Simulation summary

Nb36MnSi23 (space group Pmm2), no spin; DFT (r2SCAN); atomic volume: 15.9 Å³/atom
rock-salt BiPr; r2SCAN+rVV10; atomic volume: 34.7 Å³/atom
Sc$_2$MgTe$_4$ (space group Fd-3m); HSEsol; atomic volume: 30.8 Å³/atom
Rh5Pt2 (space group I4/mmm); DFT (r2SCAN); atomic volume: 14.2 Å³/atom
TcScGe$_2$ (space group Immm); DFT (r2SCAN); atomic volume: 16.6 Å³/atom
Cr$_{47}$HfC$_{48}$ (space group P-62m); DFT (r2SCAN); atomic volume: 8.3 Å³/atom
Ca8Tm4CuGa4Se20 (space group P1), without spin polarization; r2SCAN+rVV10; atomic volume: 24.2 Å³/atom
Sr7Nb6O21 (space group R-3); DFT (r2SCAN); atomic volume: 13.3 Å³/atom; vs experimental value: volume = 13.20 Å³/atom (diffraction)
LuPrSe$_3$ (space group Pnma); r2SCAN+rVV10; atomic volume: 26.7 Å³/atom; vs experimental value: LuPrSe3 (Cmcm): volume = 25.67 Å³/atom (193 K, diffraction)
W$_2$B$_3$ (space group Imm2); DFT (r2SCAN); atomic volume: 9.7 Å³/atom
GaZnZr$_6$ (space group Fm-3m); DFT (r2SCAN); atomic volume: 20.5 Å³/atom
In$_7$Bi$_{17}$O$_{36}$ (space group P1), no spin; r2SCANh; atomic volume: 16.2 Å³/atom
SnZnK$_2$Se$_4$ (space group I-42m); hybrid DFT (HSE06); atomic volume: 28.1 Å³/atom
NaCuO (space group I4/mmm); DFT (r2SCAN); atomic volume: 14.8 Å³/atom; vs experimental value: volume = 15.27 Å³/atom (diffraction)
Sc2O (space group P-3m1); DFT (r2SCAN); atomic volume: 15.4 Å³/atom
RuFePr$_2$Si$_2$ (space group P-4m2); DFT (r2SCAN); atomic volume: 20.4 Å³/atom
Cu$_2$BaO$_2$ (space group I4$_1$/amd); r2SCAN+rVV10; atomic volume: 16.2 Å³/atom; vs experimental value: volume = 16.48 Å³/atom (diffraction)
SnNb$_8$Ta$_7$C$_{16}$ (space group P-1), no spin; DFT (r2SCAN); atomic volume: 11.3 Å³/atom
ZrSrO$_3$ (space group Cmcm); DFT (r2SCAN); atomic volume: 13.9 Å³/atom; vs experimental value: ZrSrO3 (Pnma): volume = 13.79 Å³/atom (diffraction)
Ti2MoIr (space group Fm-3m); r2SCAN+rVV10; atomic volume: 14.9 Å³/atom
TlSe-type InTlSe$_2$; r2SCAN+rVV10; atomic volume: 27.9 Å³/atom; vs experimental value: volume = 27.77 Å³/atom (diffraction)
AlGaMn (space group Amm2); DFT (r2SCAN); atomic volume: 16.3 Å³/atom
Ga$_2$Au$_5$ (space group C2/c); DFT (r2SCAN); atomic volume: 18.1 Å³/atom
AlYO$_3$ (space group P6$_3$cm); hybrid DFT (HSE06); atomic volume: 11.6 Å³/atom; vs experimental value: AlYO3 (P63/mmc): volume = 12.34 Å³/atom (diffraction)